Calculated properties

Formula, Symmetry, Case, expt., Method, Remark, Result
Fe2Rh3Pt2Ni, "Pmm2, no. 25", fixed Fe2Co3Pt2Ni cell, -, r2SCAN-L, -, spin polarization P close to the Fermi level -3.05 %; max. atomic spin moment m_s 2.805 Bohr magnetons
ZrGa2-type TiAl2, -, under +6.75% shear between [001] and [010], -, MACE-MPA-0 (machine-learned potential), -, strain energy per atom 22.44 meV atom⁻¹; τ_shear 6.777 GPa
CrNbN2, "Cm, no. 8", -, -, OFR2, doubtful: it includes the strain energy of another functional's geometry, formation energy -1.08 eV/atom
Ag4MoTe4, "I-42m, no. 121", -, -, HSE06, -, max. atomic spin moment m_s 1.851 Bohr magnetons
HfWO5, "Pm, no. 6", -, -, r²SCAN, -, lattice parameter along the a axis 6.404 angstrom; lattice parameter b 3.775 angstrom; length of lattice vector c 7.418 angstrom; density 8.193 g/cm^3; average nearest-neighbor distance 1.892 angstrom; β (conventional cell) 91.50 °
Ge2Sb4SeTe7, "Pm, no. 6", -, -, rev-vdW-DF2, -, volume per atom 30.6 Å3/atom
La5Ge4, "C2/m, no. 12", -, La5Ge4 (Pnma): volume = 28.46 Å³/atom (diffraction), r²SCAN, -, volume per atom 28.2 Å3/atom
La2Rh4NiAs3, P-4m2, -, -, PBEsol+DMFT, -, theoretical band gap E_g 0.00 eV
RbClF6, "R-3m, no. 166", -, -, r²SCAN, doubtful, directionally averaged hole effective mass (harmonic mean) 4.800 m₀
CsCl-type TiAu, -, at a pressure of 2.5 GPa, TiAu (Pm-3m) at ambient pressure: volume = 17.23 Å³/atom (diffraction), AM05, doubtful, volume per atom 16.4 Å3/atom
Cs2Rb2HgSb2, "R-3m, no. 166", "+2% (0001) biaxial strain, out-of-plane dimension fixed", -, PBEsol+D3, -, theoretical lowest direct bandgap 0.841 eV
Ti3MoNi4, "R-3m, no. 166", -, -, PBEsol, -, formation energy -0.27 eV/atom